[DFT-r2SCAN] Sc₃Ir₄Sn (#166): magnetic polarization J = 0.080 T, spin polarization of the density of states at the Fermi level = 46 %
[DFT-r2SCAN] Ca₉In₃O₂ (#12): magnetic polarization J = 0.016 T, spin polarization of the density of states at the Fermi level = -2 %
[DFT-r2SCAN] D019 Mn₃Ga: magnetic polarization J = 0.77 T, spin polarization of the density of states at the Fermi level = -5 % [experiment: Mn3Ga (D0_19, P63/mmc): saturation magnetisation = 0.0591 T (300 K, sputtered film on Ru (0001))]
[DFT-r2SCAN] cubic GaMo₄Se₈: magnetic polarization J = 0.043 T
[DFT-r2SCAN] Fe2AlB2 (Cmmm): magnetic polarization J = 0.77 T, spin polarization of the density of states at the Fermi level = 77 % [experiment: saturation moment per atom = 0.5 μB (orthorhombic AlFe2B2 type, powder, SQUID magnetometry)]
[DFT-r2SCAN] AgCrSe₂ (silver chromium diselenide) (#160): magnetic polarization J = 0.44 T [experiment: saturation moment per atom = 0.7 μB (hexagonal delafossite-type, polar R3m, single crystal, in a saturating field, pulsed-field magnetization)]
[DFT-r2SCAN] Rb2KHgF6 (P-1): magnetic polarization J = 0.061 T
[r²SCAN+rVV10] 1T-vanadium diselenide: magnetic polarization J = 0.20 T, spin polarization of the density of states at the Fermi level = 83 %